formula & symmetry & system & theory & remark & result & measured \\
\hline
Ba2 Hf1 S2 Se2(100) surface & I4/mmm & 9.8-Å-thick slab & HSE & - & calculated bandgap energy 2.07 eV & - \\
sodium yttrium cobalt oxide (NaYCo4O8) & F-43m & Pt_Co defect, site fraction 1/8 & HSE & doubtful & total magnetic moment per cell 0.005 Bohr magnetons; maximum local spin moment 0.014 Bohr magnetons & - \\
barium titanium oxide (BaTiO3) & C2/m & (100) surface, 12.9-Å-thick slab & HISS & - & calculated bandgap energy 5.74 eV & BaTiO3 (perovskite): band gap 3.2 eV (approximate, undoped) \\
Hf3Au2Al & Fd-3m & neutral Al vacancy, 24-atom cell, from the pure elements & GGA-PBEsol & - & formation energy 2.38 eV & - \\
intermetallic UPtIn(10-10) surface & P-62m & 6.3-Å-thick slab & GGA-PBEsol & - & calculated bandgap energy 0.00 eV & - \\
tungsten titanium molybdenum selenide (W2TiMoSe8) & Pmm2 & P_Se defect (next to 1 Ti and 2 W), site fraction 1/16 & r²SCAN+rVV10 & - & a-axis length 3.334 Å; b 12.92 Å; c-axis length 5.807 Å; average nearest-neighbor distance at the 3-coordinate dopant site 2.399 Å; relative change in volume per atom -0.546 % & - \\
niobium tungsten silicide (NbW3Si8) & P4/mmm & - & r²SCAN & - & density of states within about 0.4 eV of the Fermi energy 0.186 states/eV per atom & - \\
KNaAg2I4 & I222 & - & GGA-PBEsol & - & average volume per atom 36.3 A^3/atom & - \\
ZrPd2Al5 & I4/mmm & (100) surface, 10.2 Å film & GGA-PBEsol & - & density of states within about 0.2 eV of the Fermi energy 0.382 states/eV per atom & - \\
sodium calcium tantalum nitride (Na3CaTa4N8) & R-3m & - & GGA-PBEsol & - & formation energy per atom -1.13 eV atom⁻¹ & - \\
intermetallic CaSc4Ni5(101) surface & P4/mmm & 12.4-Å-thick slab & optB88-vdW & - & vacuum work function 2.93 eV & - \\
vanadium molybdenum germanide (V2MoGe6) & C222 & (001) surface, 6.6-Å-thick slab & LDA+SOC & - & vacuum work function 4.53 eV & - \\
Ga1 In4 P2 Sb3 & P1 & neutral Vac_P defect (next to 4 In), 30-atom supercell, referenced to the pure elements & DFT-LDA & doubtful: it includes the strain energy of another functional's geometry & formation energy 2.39 eV & - \\
calcium nickel phosphide (CaNi2P4) & Fddd & (100) surface, 5.1-Å-thick slab & GGA-PBEsol & - & specific surface energy 0.93 J/m² & - \\
RbO2F2 & C2/m & (100) surface, 10.0 Å film & WC & - & density of states within about 0.2 eV of the Fermi energy 0.560 states/eV per atom & - \\
V2GaC & P63/mmc & (11-20) surface, 7.3 Å film & r²SCAN+SOC & - & density of states within about 0.2 eV of the Fermi energy 0.588 states/eV per atom & - \\
HfZrN & P3m1 & (11-20) surface, 11.3 Å film & HSE & - & calculated bandgap energy 0.00 eV & - \\
scandium silicide (Sc5Si3) & P63/mcm & Zr_Sc defect (8-fold site), site fraction 1/30 & r²SCAN & - & density of states within about 0.4 eV of the Fermi energy 0.618 states/eV per atom & - \\
intermetallic TiZr8 & P6/mmm & - & GGA-PBEsol & - & density of states within about 0.4 eV of the Fermi energy 1.101 states/eV per atom & - \\
Ta2NbMoB4 & Amm2 & neutral H interstitial, 24-atom cell & HISS & - & density of states within about 0.4 eV of the Fermi energy 0.248 states/eV per atom & - \\
intermetallic NbPtCu(11-20) surface & P-6m2 & 8.6-Å-thick slab & DFT-LDA & - & density of states within about 0.2 eV of the Fermi energy 0.900 states/eV per atom & - \\
intermetallic Pt3Ag & I4/mmm & Pb_Ag defect, 11.1% Pb substitution & r²SCAN & - & density of states within about 0.4 eV of the Fermi energy 1.037 states/eV per atom & - \\
zinc selenide (ZnSe) & Cmc21 & - & MACE-MPA-0 (machine-learned potential) & - & polycrystalline shear modulus in the Voigt-Reuss-Hill approximation 25.91 GPa; aggregate Young's modulus Y (VRH) 67.78 GPa; c11 95.73 GPa; c12 46.49 GPa; c13 33.35 GPa; c33 111.5 GPa & ZnSe (F-43m): shear modulus 29.1 GPa, Young's modulus 70.3 GPa (polycrystal, CVD material) \\
B2 Fe2 N3 Y3(100) surface & I4/mmm & 6.8-Å-thick slab & GGA-PBEsol & - & net magnetic moment μ 0.30 μB/atom & - \\
cesium titanium fluoride (Cs2TiF6) & Fm-3m & Sb_Ti defect, site fraction 1/4 & GGA-PBEsol & - & total magnetic moment per cell 1 Bohr magnetons; maximum local spin moment 0.209 Bohr magnetons & - \\
intermetallic VCo8 & I4/mmm & - & MEAM (force field) & - & polycrystalline shear modulus in the Voigt-Reuss-Hill approximation 72.73 GPa; aggregate Young's modulus Y (VRH) 194.0 GPa; c11 315.8 GPa; c12 113.1 GPa; c13 157.0 GPa; c33 261.9 GPa & - \\
calcium lead sulfide (CaPb4S5) & I4/m & neutral Vac_Pb defect, 30-atom supercell, referenced to the pure elements & AM05 & doubtful: it includes the strain energy of another functional's geometry & formation energy 2.59 eV & - \\
intermetallic Ti3Ni4 & R-3 & Pt_Ni defect (8-fold site), site fraction 1/16 & GGA-PBEsol & - & ΔE_sub -0.65 eV & - \\
Ti2VO5 & C2/c & Pb substituting for Ti, 1 in 8 & GGA-PBEsol & doubtful: it relaxed to a cell whose proportions differ from the given one's by over 8% & ΔE_sub 5.55 eV & - \\
γ-CuTi-type TiAg & - & - & r²SCAN & - & a-axis length 2.898 Å; c-axis length 8.158 Å & a = 4.11 Å (tP4) \\
intermetallic Fe2CoNi4(11-20) surface & R3m & 6.2-Å-thick slab & r²SCAN & - & specific surface energy 2.39 J/m² & - \\
magnesium zinc tin oxide (MgZn3Sn2O8) & C2/m & neutral Vac_Zn defect (6-fold site), 28-atom supercell & HSEsol & - & calculated max. energy gap near E_F 2.096 eV; total magnetic moment per cell 2 Bohr magnetons; maximum local spin moment 0.307 Bohr magnetons & - \\